DFT results

Formula & Space group & System & experiment & Theory & Volume [Å³/atom] \\
\hline
Ag3Sc2 & I4/mmm, no. 139 & - & - & DFT-PBEsol & 19 \\
Ti2Mo2Se5Te3 & P3m1 & +3% biaxial strain in the (0001) plane & - & rVV10 & 25 \\
Hf2N & I41/amd, no. 141 & - & - & SevenNet-0 (machine-learned potential) & 16 \\
Pd3V & Pm-3m, no. 221 & - & Pd3V (I4/mmm): volume 14.34 Å³/atom (diffraction) & optB88-vdW & 15 \\
Ga2AlAu3O6 & C2/m, no. 12 & - & - & MS-PBEl & 12 \\
Mg4SrBa & F-43m, no. 216 & - & - & mBEEF & 33 \\
SiO2 & I-42d, no. 122 & - & SiO2 (P3121): volume 12.62 Å³/atom (diffraction) & DFT (LDA) & 15 \\
TaCuNa2S4 & I-42m, no. 121 & - & - & DFT-PBEsol & 23 \\
Ra2ErMoO6 & Fm-3m & - & - & DFT-PBEsol & 15 \\
Al5N2P3 & Imm2, no. 44 & - & - & MACE-MPA-0 (machine-learned potential) & 16 \\
Al2BiSbTe4 & P2/m & - & - & DFT (LDA) & 27 \\
AgCu3Cs4Po4 & I-42m, no. 121 & - & - & PET-MAD-S 1.6 (machine-learned potential) & 35 \\